DFT results

hybrid DFT (HSE06) predicts that Li4Sr2MgGe2N6 (C2/m) has a calculated band gap of 3.71 eV.
hybrid DFT (HSE06) gives the potassium copper titanium selenide KCuTiSe3 (Cmcm) a calculated band gap of 0.21 eV.
DFT (r2SCAN) gives the yttrium iridium oxide Y2IrO6 (P2_1/c) a calculated band gap of 0.66 eV.
hybrid DFT (HSE06) gives the indium gallium telluride InGaTe (P3m1) a calculated band gap of 0.00 eV.
hybrid DFT (HSE06) predicts that Ca(N3)2 (Fddd) has a calculated band gap of 4.78 eV.
HSE06+D3 gives the vanadium oxide V2O5 (Pnma) a calculated band gap of 3.69 eV. Experimentally, V2O5 (layered bulk V2O5, Pmmn) has an optical gap of 2.35 eV (optical measurement from earlier literature).
hybrid DFT (HSE06) predicts that the bismuth scandium sulfide Bi3ScS6 (P2_1/m) has a calculated band gap of 2.03 eV.
hybrid DFT (HSE06) predicts that the magnesium titanium nitride MgTiN2 (I4_1/amd) has a calculated band gap of 0.76 eV.
DFT (r2SCAN) gives Heusler Pd2MnIn a calculated band gap of 0.00 eV.
hybrid DFT (HSE06) predicts that KNb3O8 (Pmmn) has a calculated band gap of 4.19 eV. In the lab, KNb3O8 (Cmcm) shows an optical gap of 3.06 eV (solid-state synthesis, photocatalyst powder).
DD-RSH-CAM with spin-orbit coupling gives Mg3WN4 (Pmn21) a calculated band gap of 5.57 eV.
hybrid DFT (HSE06) gives the silver mercury indium selenide AgHg2InSe4 (Cm) a calculated band gap of 0.20 eV.
hybrid DFT (HSE06) gives SeF6 (R-3) a calculated band gap of 7.05 eV.
hybrid DFT (HSE06) gives ZrSnSe4 (P2/m) a calculated band gap of 0.00 eV.
DD-r2SCANH with spin-orbit coupling predicts that Sr3Ge2As4 (P2_1/c) has a calculated band gap of 1.48 eV.
hybrid DFT (HSE06) gives AgZn2AlO4 (I-42m) a calculated band gap of 1.89 eV.
an optimally tuned hybrid with spin-orbit coupling gives the strontium niobium oxide SrNb2O4 (Pbcm) a calculated band gap of 1.81 eV.
hybrid DFT (HSE06) gives the yttrium bismuth oxide YBi3O6 (R-3) a calculated band gap of 3.51 eV.
G0W0 with spin-orbit coupling gives Zn2TeSe (R3m) a calculated band gap of 1.58 eV. In experiments on ZnSe0.5Te0.5 (alloy, F-43m), the band gap is 2.3 eV.
hybrid DFT (HSE06) predicts that the calcium molybdenum nitride CaMoN3 (C2/m) has a calculated band gap of 1.75 eV.
r2SCAN+rVV10 predicts that the manganese vanadium oxide Mn2V3O8 (C2/m) has a calculated band gap of 0.15 eV.
hybrid DFT (HSE06) gives the cadmium zirconium oxide Cd3Zr2O7 (Cmc2_1) a calculated band gap of 3.60 eV.
an optimally tuned hybrid with spin-orbit coupling gives Lu2GeO5 (C2/c) a calculated band gap of 6.65 eV.
hybrid DFT (HSE06) gives the barium strontium tantalum oxide Ba3SrTa2O9 (P6_3/mmc) a calculated band gap of 5.55 eV.
DFT (r2SCAN) predicts that the dysprosium ruthenium telluride Dy5Ru2Te2 (Cmce) (remark: 4f levels left out) has a calculated band gap of 0.00 eV.
an optimally tuned hybrid with spin-orbit coupling predicts that Hf3GeO8 (I-42m) has a calculated band gap of 7.07 eV.
DFT (r2SCAN) predicts that In2Ga3As3S3 (Pmm2) has a calculated band gap of 1.22 eV.
hybrid DFT (HSE06) predicts that the sodium nickel oxide Na3NiO3 (P-1) has a calculated band gap of 3.16 eV.
vdW-DF-cx gives Sb3Te2Se (P-3m1) a calculated band gap of 0.00 eV.
hybrid DFT (HSE06) predicts that YScO2(O2) (P2_1/m) has a calculated band gap of 5.37 eV.
hybrid DFT (HSE06) gives scheelite-type CaWO4 a calculated band gap of 5.83 eV.
G0W0 with spin-orbit coupling predicts that zinc-blende GaN (F-43m) has a calculated band gap of 3.37 eV. Measurements on it find a band gap of 3.3 eV (zincblende, 0 K, direct).